LDA predicts that rhombohedral ordered Sn0.1Ge0.7Si0.2 in No. 160 has a density of states within about 0.4 eV of the Fermi level of 0.072 states/eV per atom.
PBEsol predicts that orthorhombic Sn2Cu3Co3 in No. 25 has a density of states within about 0.4 eV of the Fermi level of 0.900 states/eV per atom, a spin polarisation near the Fermi level of -40.71 % and a largest spin moment on one atom of 1.007 μB.
rev-vdW-DF2 predicts that Se substituting for Te in 1T-CrTe2 in P-3m1 (1 in 18) has a density of states within about 0.4 eV of the Fermi level of 0.496 states/eV per atom, a spin polarisation near the Fermi level of 44.43 %, a net spin moment of the cell of 21.72 μB and a largest spin moment on one atom of 2.664 μB.
SCAN predicts that rhombohedral AlCu6Ir in No. 166 has a density of states within about 0.4 eV of the Fermi level of 0.476 states/eV per atom.
r2SCAN+D3(BJ)+SOC predicts that W substituting for Nb in NbMoS4 in P-6m2 (under +3% of biaxial strain in the (0001) plane, 1 in 4) has a density of states within about 0.4 eV of the Fermi level of 0.260 states/eV per atom.
vdW-DF-C09 gives the rhombohedral Zr3C2(0001) surface in No. 167 (5.4 Å film) a density of states within about 0.4 eV of the Fermi level of 0.985 states/eV per atom.
PBEsol gives a neutral Si_C center (site 3 of 3) in trigonal GeSi3C3Sn in No. 156 (32-atom cell) a density of states within about 0.4 eV of the Fermi level of 0.146 states/eV per atom.
PBE predicts that monoclinic Zr7HfC5N3 in No. 8 has a density of states within about 0.4 eV of the Fermi level of 0.232 states/eV per atom.
PBEsol predicts that a neutral F_i center in Ge (32-atom cell) has a density of states within about 0.4 eV of the Fermi level of 0.112 states/eV per atom.
r2SCAN gives a Sn_In center in tetragonal InBSb2 in No. 115 (1 in 8) a density of states within about 0.4 eV of the Fermi level of 0.164 states/eV per atom.
PBE predicts that a Sb_Mo center in a sheet of MoTaS4 (25% Sb) has a density of states within about 0.4 eV of the Fermi level of 0.314 states/eV per atom.
PBEsol predicts that Li substituting for La in fcc La in Fm-3m (1 in 27) has a density of states within about 0.4 eV of the Fermi level of 1.548 states/eV per atom.
r2SCAN gives Sb substituting for Te (site 3 of 4) in MoTe2 in P21/m (1 in 16) a density of states within about 0.4 eV of the Fermi level of 0.315 states/eV per atom.
revPBE gives Si2CGe in P3m1 a density of states within about 0.4 eV of the Fermi level of 0.133 states/eV per atom.
PBEsol gives Hf2TiCN2 in P-3m1 a density of states within about 0.4 eV of the Fermi level of 0.324 states/eV per atom.
vdW-DF2 gives an O_N center (site 2 of 5) in monoclinic Zr8C3N5 in No. 8 (20% O) a density of states within about 0.4 eV of the Fermi level of 0.280 states/eV per atom.
In experiments on Li (Im-3m), the shear modulus is 4.3 GPa (bcc), the Young's modulus is 11.5 GPa (bcc), the C11 is 13.42 GPa (bcc, single crystal, 298 K, adiabatic), the C12 is 11.2 GPa (298 K, EBSD-coupled nanoindentation) and the C44 is 9.6 GPa (single crystal). r2SCAN gives Li in Im-3m a density of states within about 0.4 eV of the Fermi level of 0.448 states/eV per atom, a shear modulus (Hill average) of 4.31 GPa, a Young's modulus (Hill average) of 11.65 GPa, an elastic constant C11 of 14.31 GPa, an elastic constant C12 of 12.66 GPa and an elastic constant C44 of 10.72 GPa.
rVV10 gives an I_S center (next to 1 Mo and 2 W) in orthorhombic Mo2WTaS8 in No. 25 (1 in 16) a density of states within about 0.4 eV of the Fermi level of 0.282 states/eV per atom.
LDA gives hexagonal CoTiGe in No. 189 a density of states within about 0.4 eV of the Fermi level of 0.775 states/eV per atom and a largest spin moment on one atom of 0.000 μB.
r2SCAN predicts that a neutral Al vacancy in In2AlP2Sb in P-3m1 (24-atom cell) has a density of states within about 0.4 eV of the Fermi level of 0.360 states/eV per atom.
SCAN predicts that orthorhombic AlPdTiAs in No. 31 has a density of states within about 0.4 eV of the Fermi level of 0.628 states/eV per atom.
PBE gives a neutral Sc-on-Au antisite in Sc2AuGaTe5 in P3m1 (36-atom cell) a density of states within about 0.4 eV of the Fermi level of 0.350 states/eV per atom.
r2SCAN+D3(BJ)-ATM gives a W_Ta center in tetragonal TaVC2 in No. 123 (1 in 8) a density of states within about 0.4 eV of the Fermi level of 0.494 states/eV per atom.
PBEsol predicts that an Ag_Ni center (next to 2 Al, 6 Ni and 6 Si) in orthorhombic Al2Ni4CoSi3 in No. 38 (12.5% Ag) has a density of states within about 0.4 eV of the Fermi level of 0.393 states/eV per atom.
optB88-vdW predicts that a neutral Ti interstitial in TiMoS4 in P-6m2 (24-atom cell) has a density of states within about 0.4 eV of the Fermi level of 0.430 states/eV per atom.
PBE predicts that a neutral Li_i center in hexagonal RhLi in No. 187 (36-atom cell) has a density of states within about 0.4 eV of the Fermi level of 0.628 states/eV per atom.
PBEsol predicts that a neutral V_Cu center in cubic Ni2CuO4 in No. 227 (28-atom cell) has a density of states within about 0.4 eV of the Fermi level of 0.492 states/eV per atom and a largest spin moment on one atom of 0.003 μB.
revPBE predicts that monoclinic NbV2Te6 in No. 12 has a density of states within about 0.4 eV of the Fermi level of 0.527 states/eV per atom.
WC gives trigonal PdZn2Cu3 in No. 164 a density of states within about 0.4 eV of the Fermi level of 0.314 states/eV per atom.
PBEsol gives orthorhombic BiSn2Ni6Sb in No. 25 a density of states within about 0.4 eV of the Fermi level of 0.517 states/eV per atom.
TPSS predicts that orthorhombic ordered Pt5InAs0.5P0.5 in No. 47 has a density of states within about 0.4 eV of the Fermi level of 0.233 states/eV per atom.
RPBE gives a neutral Ga_i center in hexagonal Ga3Pd2La in No. 191 (36-atom cell) a density of states within about 0.4 eV of the Fermi level of 0.366 states/eV per atom.